| Compound | Space group | System | Theory | Result | experiment |
|---|---|---|---|---|---|
| CaAg2GeS2Se2 | C2, no. 5 | - | DFT (r2SCAN) | CBM effective mass 0.25 mₑ | - |
| Co2ZnGe | P4/mmm | (110) surface, 4.0 Å film | PBEsol+DMFT | largest long-lived d-shell local moment in the paramagnetic state 0.746 μB; instantaneous d-shell moment (maximum over sites) 1.514 μB; QP mass enhancement 2.494 | - |
| SrPtTeO6 | P312, no. 149 | - | DFT-PBEsol | V/N 14.1 A^3/atom | - |
| Sr3Zn3Si2Ge | R32, no. 155 | - | DFT-PBEsol | V/N 23.5 A^3/atom | - |
| BeO | F-43m | (110) surface, 8.1 Å film | hybrid DFT (HSE06) | calculated direct band gap 7.350 eV | bulk BeO (wurtzite, P63mc): band gap = 10.6 eV |
| CaHBr2 | P-1, no. 2 | substitutional iodine impurity at the bromine site (I_{Br}) (site 2 of 2), 1 in 16 | BEEF-vdW | calculated largest spacing between adjacent energy levels near the Fermi level 4.862 eV; calculated electronic gap between occupied and empty levels 4.862 eV | - |
| NbBr2I2 | Immm, no. 71 | - | HSE06+D3 | calculated largest spacing between adjacent energy levels near the Fermi level 1.794 eV; calculated electronic gap between occupied and empty levels 1.794 eV | - |
| TiTaMo2 | Cmcm, no. 63 | (001) facet, 4.5 Å film | DFT (r2SCAN) | N(E) within ~0.2 eV of EF 1.410 states/eV per atom | - |